{"compound": "cesium platinum carbide Cs2PtC2", "space_group": "P-3m1", "system": "(11-20) surface, 8.4-Å-thick slab", "method": "PBEsol", "CBM depth below vacuum [eV]": 1.6}
{"compound": "Sc2GaAlO6", "space_group": "Cm", "system": "neutral O vacancy (next to 2 Al and 1 Sc), 30-atom cell, from the pure elements", "method": "PBEsol", "E_f [eV]": 5.7}
{"compound": "titanium oxide TiO", "system": "(10-11)-oriented slab, approx. thickness 7 Å, S instead of the outermost O", "method": "r2SCAN", "density of states N(E) averaged over approximately EF ± 0.2 eV [states/eV per atom]": 0.614}
{"compound": "In2SSe2", "system": "sheet", "method": "r2SCAN", "remark": "doubtful", "ionization potential [eV]": 6.6}
{"compound": "Hg4TeS3", "space_group": "P-43m", "system": "neutral missing mercury atom, 32-site supercell, all Δμ = 0 relative to the elemental phases", "method": "PET-MAD-S 1.6 (machine-learned potential)", "E_f [eV]": 1.4}
{"compound": "Al4P2AsSb", "space_group": "Pm", "method": "GFN1-xTB (tight binding)", "average volume per atom [Å3/atom]": 22}
{"compound": "gallium aluminum phosphide Ga2AlP3", "space_group": "P3m1", "system": "substitutional tin impurity at the gallium site (site 2 of 2), 1 of 8 replaced", "method": "PBEsol+D3(BJ)", "remark": "doubtful: it includes the strain energy of another functional's geometry", "substitutional energy [eV]": 1.5}
{"compound": "ScInO3", "space_group": "R32", "method": "PBEsol", "remark": "doubtful", "hole effective mass (harmonic mean over directions) [m_e]": 1.392}
{"compound": "cubic Li3Sb", "system": "neutral hydrogen in an interstitial position, Sb-rich limit, 32-atom supercell", "method": "PBEsol+D3(BJ)", "remark": "doubtful: it includes the strain energy of another functional's geometry", "E_f [eV]": 1.0}
{"compound": "Sc2O3", "space_group": "R-3c", "system": "(0001) surface, 7.2 Å film", "method": "PBEsol", "ionization potential [eV]": 8.3}
{"compound": "zirconium chloride ZrCl4", "space_group": "P2/c", "method": "PBE+D3(BJ)", "ρ [g/cm³]": 2.809, "mean nearest-neighbor separation [angstrom]": 2.395, "a-axis lattice constant [angstrom]": 6.324, "lattice constant b [angstrom]": 7.407, "cell parameter along the c axis [angstrom]": 6.208, "angle β between the conventional lattice vectors a and c [deg]": 108.6, "observed": "density 2.8 g/cm³ (298 K), a = 6.361, b = 7.407, c = 6.256 Å (X-ray diffraction, on the paper's own axes)"}
{"compound": "intermetallic TiMoCo", "space_group": "Ima2", "system": "substitutional nickel impurity at the cobalt site, 1 of 8 replaced", "method": "PBEsol", "density of states N(E) averaged over approximately EF ± 0.4 eV [states/eV per atom]": 1.062}
{"compound": "titanium silicide TiSi2", "space_group": "C2/c", "system": "substitutional aluminum impurity at the silicon site (12-fold site), 1 of 20 replaced", "method": "MACE-MPA-0 (machine-learned potential)", "substitutional energy [eV]": 0.3}
{"compound": "YSb", "space_group": "Immm", "method": "PBE", "a-axis lattice constant [angstrom]": 4.387, "lattice constant b [angstrom]": 4.389, "cell parameter along the c axis [angstrom]": 6.204, "ρ [g/cm³]": 5.858, "mean nearest-neighbor separation [angstrom]": 3.102, "average bond length from Y to its 6 closest atoms [angstrom]": 3.102, "observed": "YSb (Fm-3m): density 5.97 g/cm³ (298 K)"}
{"compound": "tantalum niobium carbide TaNb3C4", "space_group": "R-3m", "system": "(11-20) surface, 6.3-Å-thick slab", "method": "PET-OMat-S (machine-learned potential)", "E_surf [J/m²]": 2.8}
{"compound": "hafnium platinum germanide HfPtGe2", "space_group": "Pmn21", "method": "PBEsol", "formation enthalpy [eV atom⁻¹]": -0.5}
{"compound": "hcp Cd", "system": "(0001) surface, 13.2-Å-thick slab", "method": "PBE", "remark": "doubtful: the k-mesh, or the interpolation on it, may be too coarse", "E_vac − EF [eV]": 3.8, "observed": "Cd (P63/mmc): work function 4.099 eV (298 K, photoelectric)"}
{"compound": "B20 BeAu", "system": "(001) surface, 4.7-Å-thick slab", "method": "PBEsol", "E_surf [J/m²]": 1.2}
{"compound": "yttrium chloride YCl3", "space_group": "P63/m", "method": "PBE", "ρ [g/cm³]": 2.599, "mean nearest-neighbor separation [angstrom]": 2.681, "a-axis lattice constant [angstrom]": 8.884, "cell parameter along the c axis [angstrom]": 3.651, "average bond length from Y to its 9 closest atoms [angstrom]": 3.023, "observed": "YCl3 (C2/m): density 2.67 g/cm³"}
{"compound": "alpha-cristobalite SiO2", "space_group": "P41212", "method": "r2SCAN", "theoretical energy gap [eV]": 6.1, "observed": "SiO2 (phase not stated): band gap 9.0 eV (indirect)"}
{"compound": "intermetallic MnFe2Co", "space_group": "P4mm", "system": "(110) surface, 5.9-Å-thick slab", "method": "PBEsol", "E_surf [J/m²]": 2.9}
{"compound": "InBiSb2Te6", "space_group": "Cm", "system": "atomically thin sheet, 1-layer slab", "method": "LDA", "remark": "doubtful: it includes the strain energy of another functional's geometry", "formation enthalpy [eV atom⁻¹]": -0.1}
{"compound": "zirconium tin sulfide ZrSnS4", "space_group": "P-3m1", "system": "substitutional vanadium impurity at the zirconium site, 1 of 4 replaced", "method": "r²SCAN+D3(BJ)", "net μ_spin per cell [μ_B]": 1, "maximum atom-resolved spin moment [μ_B]": 1.118}
{"compound": "L12 Pt3Cu", "system": "neutral copper antisite on the platinum site, 32-atom supercell", "method": "PBE", "density of states N(E) averaged over approximately EF ± 0.4 eV [states/eV per atom]": 0.889}